Br₃FrMn (P6₃/mmc, #194), (101̄0) surface plane, 19.8 Å slab by GGA-PBEsol (remark: not the ground state) → max. atomic spin moment ms 4.460 μ_B
Ca5MnP4 (Cm), (010) surface, 6.1 Å film by HSE (remark: not the ground state) → max. atomic spin moment ms 4.223 μ_B
BrCl₅Cs₂Os (I4mm, #107) by r²SCAN → max. atomic spin moment ms 1.322 μ_B
CoF₆Sn (R3̄, #148) by GGA-PBEsol → max. atomic spin moment ms 2.628 μ_B
In₂O₇V₂ (C2/m, #12) by HSE → max. atomic spin moment ms 0.882 μ_B
HfN₄NbTi₂ (P4mm, #99), Fe_Ti (site 1 of 2), substitution level 1/8 by HSE12s → max. atomic spin moment ms 3.479 μ_B
Br₂C₄Cs₂N₄NiPd (I4/mmm, #139) by HSE → max. atomic spin moment ms 1.607 μ_B
HINa₂S (P2₁/m, #11), P_S, substitution level 1/8 by DFT-LDA (remark: doubtful: differences from other cells or methods may come from unequal k-meshes, smearings or other settings) → max. atomic spin moment ms 0.320 μ_B
CuK₄O₂RbSe (P4/mmm, #123), Ba_Rb, substitution level 1/4 by DD-r2SCANH → max. atomic spin moment ms 0.096 μ_B
Be₂F₅Rb (C2, #5), Hᵢ⁰, 32-site supercell by HSE (remark: doubtful) → max. atomic spin moment ms 0.823 μ_B
Cs2KMoF6 (Fm-3m) by BEEF-vdW → max. atomic spin moment ms 2.558 μ_B
O₃TiV (R32, #155) by r²SCAN → max. atomic spin moment ms 1.839 μ_B
Br₇Mn₂Rb₃ (I4/mmm, #139) by HLE16 (remark: not the ground state) → max. atomic spin moment ms 4.651 μ_B
MgCu2SiS4 (Pmn21), Hf substituting for Cu, 1 in 8 by TM (remark: doubtful: differences from other cells or methods may come from unequal k-meshes, smearings or other settings) → max. atomic spin moment ms 0.408 μ_B
NiO₄W (P2/c, #13), Li_Ni, substitution level 1/4 by r²SCAN (remark: not the ground state) → max. atomic spin moment ms 1.508 μ_B
F₂NpO₂ (R3̄m, #166), 2D form, 3 monolayers by MS0 → max. atomic spin moment ms 1.062 μ_B
CoO2 (R-3m) by HSE06+D3(BJ) → max. atomic spin moment ms 1.083 μ_B
cubic F₃MnRb by DD-RSH-CAM (remark: not the ground state) → max. atomic spin moment ms 4.728 μ_B
GdOPZn (R3̄m, #166), (112̄0) surface plane, 7.8 Å slab by HSE → max. atomic spin moment ms 6.852 μ_B
scheelite-type GeO₄U by r²SCAN → max. atomic spin moment ms 1.971 μ_B
Ba₃NaO₆Ru (R3̄c, #167), Fe_Ru, substitution level 1/4 by r²SCAN (remark: not the ground state; doubtful: two programs disagree under PBEsol) → max. atomic spin moment ms 2.572 μ_B
MnPtSe₄ (C2/m, #12) by r2SCAN+rVV10 (remark: not the ground state; doubtful: the moment doesn't fit the electron count, so bands are partly filled on this k-mesh) → max. atomic spin moment ms 3.530 μ_B
MnRh2S4 (I41/amd) by r2SCAN+rVV10 → max. atomic spin moment ms 4.140 μ_B
TlCoCl3 (P63/mmc) by HSE → max. atomic spin moment ms 2.694 μ_B
DyOCl (P4/nmm) by r²SCAN → max. atomic spin moment ms 4.905 μ_B [experimental value: ordered moment = 10.1 μB (tetragonal PbFCl-type, for Dy, 3.5 K, powder neutron diffraction)]
Br₄F₂OsRb₂ (C2/m, #12) by r2SCAN+D3(BJ)-ATM → max. atomic spin moment ms 1.135 μ_B
MoO₄Sn (I4₁md, #109), (110) surface plane, 4.7 Å slab by N12 (remark: not the ground state) → max. atomic spin moment ms 0.000 μ_B
AlGa₃In₄P₈ (Pm, #6), Vac_In⁰ (site 1 of 4), 32-site supercell by r2SCAN+D3(BJ)-ATM → max. atomic spin moment ms 0.461 μ_B
Ge₂MnOS₆Sr₂ (P4̄2₁m, #113), Sb_Ge, substitution level 1/8 by r²SCAN (remark: not the ground state) → max. atomic spin moment ms 4.351 μ_B
Br₂HK (P6₃/mmc, #194), Vac_Br⁰, 32-site supercell by r²SCAN (remark: doubtful: two programs disagree under PBEsol) → max. atomic spin moment ms 0.604 μ_B
Ba3Hf2MnO9 (P-3m1) by AM05 → max. atomic spin moment ms 2.608 μ_B
Ba₂CaO₆Ru (Fm3̄m, #225), (110) surface plane, 8.8 Å slab by HISS (remark: not the ground state) → max. atomic spin moment ms 1.961 μ_B